Compound & Space group & Functional & Energy of formation [eV per atom] & expt. \\
\hline
rhombohedral Ga2TiF6 & R3m & DFT-PBEsol & -2.56 & - \\
monoclinic La2AlSiH3 & Pm & DFT-PBEsol & -0.68 & - \\
hexagonal CsPbI3 & P63/mmc & r2SCAN+rVV10 & -1.16 & CsPbI3 (Pnma): formation enthalpy -538.9 kJ/mol (solution calorimetry in DMSO) \\
hexagonal ThIn2 & P6/mmm & DFT-r2SCAN & -0.40 & - \\
YInS2 & R-3m & optB86b-vdW & -1.52 & - \\
trigonal Zr3PSBr3 & P3m1 & r2SCAN+rVV10 & -1.59 & - \\
hexagonal LiRaF3 & P63/mmc & DFT-r2SCAN & -3.73 & - \\
TaRhP & Pnma & DFT-r2SCAN & -0.86 & - \\
L12 YAl3 & Pm-3m & DFT-r2SCAN & -0.44 & YAl3 (P63/mmc): formation enthalpy -186 kJ/mol, or -0.481 eV per atom (give or take 0.019, at 298 K, by high-temperature Calvet calorimetry) \\
tetragonal CaCoN & P42/mmc & DFT-r2SCAN & -0.71 & - \\
cubic LiInRh4O8 & F-43m & DFT-r2SCAN & -1.21 & - \\
cubic Tl2TeBr6 & Fm-3m & r2SCAN+rVV10 & -0.67 & - \\
tetragonal Ba5HgGe2 & I4/mcm & DFT-r2SCAN & -0.56 & - \\
tetragonal ordered In0.5Ga0.5S & I4/mcm & optB86b-vdW & -0.58 & - \\
tetragonal LaAuAl & I41md & DFT-PBE & -0.71 & - \\
monoclinic H2OF3 & P2 & r2SCAN+rVV10 & -1.14 & - \\
hexagonal PaSe & P-6m2 & DFT-r2SCAN & -1.20 & - \\
NaGaO2 & Pna21 & DFT-HSE06 & -1.94 & - \\
Li4ZnSeS2 & I-4m2 & DFT-r2SCAN & -1.27 & - \\
CaCd2P2 & P-3m1 & r2SCAN+rVV10 & -0.72 & - \\
tetragonal TlBC4N4 & I41/a & DFT-r2SCAN & 0.21 & - \\
orthorhombic epsilon-Ga2O3 & - & DFT-r2SCAN & -2.07 & Ga2O3 (C2/m): formation enthalpy -1089 kJ/mol (298.15 K) \\
hexagonal Li3LaO3 & P63/mmc & DFT-HSE06 & -2.23 & - \\
double perovskite Ba2InTaO6 & - & r2SCANh & -2.99 & - \\
trigonal PbB2O3F2 & P31m & r2SCAN+rVV10 & -2.64 & - \\
Li3C & C2/m & DFT-r2SCAN & 0.05 & - \\
Sc2Rh5GeB2 & P4/mbm & DFT-r2SCAN & -0.92 & - \\
cubic CsRb2SbO3 & P213 & DFT-r2SCAN & -1.65 & - \\
hexagonal OsB2 & P63/mmc & DFT-r2SCAN & -0.22 & - \\
DyOs3B2 & P6/mmm & DFT-r2SCAN & -0.39 & - \\
Li2Pd2Bi & R-3m & DFT-r2SCAN & -0.44 & - \\
tetragonal Rh6Cu3Al46 & I4 & DFT-r2SCAN & -0.27 & - \\